Computed values

Compound; Symmetry; System; Functional; Remark; Result; experimental value
hexagonal gadolinium oxide; P-3m1, trigonal; -; Boltzmann equation in r2SCAN; -; "share of the lattice thermal conductivity that is tunnelling between modes at 300 K by the Boltzmann equation in r2SCAN 5.00 %; mean width of the phonons, as a share of their frequency, at 300 K by the Boltzmann equation in r2SCAN 3.20 %"; -
orthorhombic Cs2NaInAs2; Ibam, orthorhombic; (010) facet; r2SCAN+rVV10; -; surface energy 0.2 J/m2; -
rhombohedral YBi2AlO6; R3, rhombohedral; -; at 0 K, r2SCAN; -; "largest clamped Pockels coefficient r 19.87 pm/V; clamped n³r in the best direction 240.8 pm/V; largest clamped n³r over the permittivity along the field 7.23 pm/V"; -
tetragonal Zr2FeNiSb2; I-42d, tetragonal; -; HSEsol; -; "largest atomic moment 0.99 μB; magnetisation 0.00 T"; -
tetragonal ZrCr2; I41/amd, tetragonal; -; DFT-r2SCAN; -; "root-mean-square Fermi velocity 2.53 10⁵ m/s; plasma frequency along a 2.64 eV; plasma frequency along b 2.64 eV; plasma frequency along c 2.93 eV"; -
tetragonal LaMg2NbN4; I-42m, tetragonal; -; DFT-HSE06; -; theoretical band gap 3.7 eV; -
hexagonal Ni2AsSe; P-6m2, hexagonal; -; DFT-r2SCAN; -; formation energy -0.3 eV/atom; -
two-layer pseudowollastonite (calcium metasilicate); -; -; DFT-r2SCAN; -; formation energy -3.3 eV/atom; formation enthalpy -377.4 kcal/mol (α (pseudowollastonite), 298 K)
L21 TmPd2Sn; -; (111) facet; DFT-r2SCAN; -; work function 4.6 eV; -
tetragonal Re8CuBe5; P4/mmm, tetragonal; -; DFT-r2SCAN; -; "shear modulus 116 GPa; Young's modulus 301 GPa"; -
rhombohedral Ba8Hf3Zr5O24; R-3m, rhombohedral; -; DFT-r2SCAN; without LO-TO splitting; highest zone-center phonon 806 cm-1; -
Tl2HgSnTe4; I-42m; -; DFT-HSE06; -; theoretical band gap 0.5 eV; -
Ruddlesden-Popper barium orthostannate; I4/mmm, tetragonal; -; DFT-HSE06; -; theoretical band gap 4.4 eV; -
monoclinic LiPtAsO5; C2/c, monoclinic; -; DFT-r2SCAN; -; volume 11 Å³/atom; -
rhombohedral RbB2AsO6; R-3, rhombohedral; (0001) facet; DFT-r2SCAN; -; ionization potential 4.0 eV; -
monoclinic CsRbGa2TaO5(AsO4); Pm, monoclinic; -; DFT-r2SCAN; -; "density 5.20 g/cm³; energy above competing phases 8 meV/atom; cohesive energy 5.12 eV/atom"; -
Ca2Mg2AlON3; P3m1; temperature: 300, grain: 20; Boltzmann equation in PET-MAD, on a structure that the potential relaxed and DFT didn't; -; "share of the lattice thermal conductivity that is tunnelling between modes at 300 K by the Boltzmann equation in a learned potential 4.68 %; share of the heat-carrying phonons' scattering that is by four-phonon collisions at 300 K by the Boltzmann equation in a learned potential 6.3 %; free path beyond which half of the heat is carried at 300 K by the Boltzmann equation in a learned potential 20.0 nm; lattice thermal conductivity along a at 300 K by the Boltzmann equation in a learned potential 9.69 W/(m K); lattice thermal conductivity along b at 300 K by the Boltzmann equation in a learned potential 9.69 W/(m K); lattice thermal conductivity along c at 300 K by the Boltzmann equation in a learned potential 8.45 W/(m K)"; -
hexagonal Ru7B3; P63mc, hexagonal; -; DFT-r2SCAN; -; volume 11 Å³/atom; volume 11.37 Å³/atom (diffraction)
orthorhombic oxygen difluoride; Aea2, orthorhombic; -; HSEsol; -; "theoretical least direct gap 6.43 eV; density 1.47 g/cm³; energy above competing phases 45 meV/atom"; -
triclinic GaSO3Cl2F; P-1, triclinic; -; DFT-HSE06; -; theoretical least direct gap 6.05 eV; -
Heusler Ru2TaGa; -; -; DFT-HSE06; -; theoretical least direct gap 0.76 eV; -
hexagonal Sr7LaSi16; P6/mmm, hexagonal; -; r2SCAN+rVV10; -; "width of the clear window above the lowest plasmon 0.00 eV; width of the hyperbolic range of photon energy 0.00 eV; chroma C* 31; lightness L* 78; redness a* 6; yellowness b* 30"; -
rhombohedral Ba2Nd7P6; R-3m, rhombohedral; -; DFT-PBEsol; -; volume 29 Å³/atom; -
trigonal YHfONS; P3m1, trigonal; temperature: 300; Boltzmann equation in PET-MAD, on a structure that the potential relaxed and DFT didn't; -; "share of the lattice thermal conductivity that is tunnelling between modes at 300 K by the Boltzmann equation in a learned potential 0.70 %; share of the heat-carrying phonons' scattering that is by four-phonon collisions at 300 K by the Boltzmann equation in a learned potential 3.6 %; free path beyond which half of the heat is carried at 300 K by the Boltzmann equation in a learned potential 34.9 nm; lattice thermal conductivity along a at 300 K by the Boltzmann equation in a learned potential 14.47 W/(m K); lattice thermal conductivity along b at 300 K by the Boltzmann equation in a learned potential 14.47 W/(m K); lattice thermal conductivity along c at 300 K by the Boltzmann equation in a learned potential 7.54 W/(m K)"; -